TmIn3 (Pm-3m) by MS2 -> formation energy from the elements -0.42 eV/atom
bismuth titanium oxide Bi12TiO20 (I23) by HSE06+D3 -> formation energy from the elements -1.37 eV/atom
cubic lanthanum(III) oxide (Ia-3) by vdW-DF-cx -> formation energy from the elements -3.52 eV/atom [experiment: La2O3 (hexagonal, P-3m1): formation enthalpy = -428.7 kcal/mol (298.15 K)]
UO2 (Fm-3m) by r2SCAN+rVV10, corrected for spin-orbit coupling -> formation energy from the elements -3.70 eV/atom [experiment: formation enthalpy = -259 kcal/mol (298 K)]
barium samarium copper oxide BaSm2CuO5 (Pnma) by BLYP -> formation energy from the elements -2.72 eV/atom
Cu2ZnSnSe4 (copper zinc tin selenide) (I-42m) by r2SCAN0 -> formation energy from the elements -0.59 eV/atom [experiment: Cu2ZnSnSe4 (I-4): formation enthalpy = -392 kJ/mol, or -0.5079 eV/atom (calorimetry of direct synthesis from the elements)]
cubic potassium trifluoromanganate by DFT (PBE) -> formation energy from the elements -2.56 eV/atom
OsAl2 intermetallic (I4/mmm), geometry optimized with r2SCAN by RPA -> formation energy from the elements -0.59 eV/atom